When Cs₂AgCl (Cmcm, no. 63) is calculated with BEEF-vdW (remark: doubtful: it includes the strain energy of another functional's geometry), the heat of formation is -1.08 eV per atom.
We ran MACE-MPA-0 (machine-learned potential) on a Co₃Ni₂(101̄1) slab (R3̄m, no. 166) (film thickness 8.5 Å) and found that its specific surface energy is 2.70 J m⁻².
We ran r2SCAN+D3(BJ) on a neutral Ga-on-In antisite defect (site 1 of 4) in In₄Ga₄Se₅Te₃ (Pm, no. 6) (32-atom cell, μi = μi(pure element)) and found that its formation energy is 0.03 eV.
When MgVO₃ (Cmcm, no. 63) is calculated with mBJ, the maximum local spin moment is 0.923 μ_B.
When Ge8Se2TeS5 (Cm) is calculated with LDA (remark: doubtful: it includes the strain energy of another functional's geometry), the energy relative to the composition-weighted average of Ge₄SeTe₃ and Ge₄SeS₃ in their Pm forms is 26.52 meV/atom.
We ran GGA-PBEsol on LuMn₂C₂ (Fddd, no. 70) and found that its density of states within about 0.4 eV of the Fermi energy is 0.719 states/eV per atom and its ω_max(Γ) of the simulation cell is 827.2 cm-1.
When a neutral Cr-on-Pd antisite defect (site 2 of 5) in CrPd₁₄Te (P4/mmm, no. 123) (simulation box of 32 atoms) is calculated with SOGGA, the density of states within about 0.4 eV of the Fermi energy is 1.193 states/eV per atom, the spin polarization near the Fermi level is 22.99 %, the total magnetic moment per cell is 9.266 μ_B and the maximum local spin moment is 3.041 μ_B.
We ran GGA-PBEsol on the (110) surface of TiMnIrGe (F-43m) (4.2 Å film) (remark: doubtful) and found that its work function is 4.35 eV.
When a CuGaSn(101̄1) slab (R3̄m, no. 166) (film thickness 11.0 Å) is calculated with HSE, the density of states within about 0.2 eV of the Fermi energy is 0.273 states/eV per atom.
When Br substituting for O (4-fold site) in BaSiP2O8 (C2/m) (1 in 24) is calculated with SevenNet-0 (machine-learned potential), the substitutional energy is 3.97 eV.
We ran HSE on substitutional Te on the As site (site 2 of 2) in Ga₅P₃As₂ (Cm, no. 8) (1/6 substitution) and found that its theoretical widest band gap in the vicinity of the Fermi level is 1.882 eV and its theoretical energy gap between occupied and unoccupied states is 0.000 eV. Measurements on undoped GaAs0.4P0.6 (alloy, F-43m) find a band gap of 2.1 eV (300 K).
When a sheet of Sb2S3 is calculated with LDA, the conduction-band effective mass is 0.19 m_0.